Simulation summary

compound  symmetry  method  result  experiment
lanthanum zinc titanate  R-3, No. 148  HSE06  calculated VBM–CBM gap 4.86 eV  La2ZnTiO6 (P21/c): band gap = 3.9 eV (powder, diffuse reflectance)
TiTaMoO6  P-31m  r²SCAN+U  atomic volume 11.2 Å³ per atom  -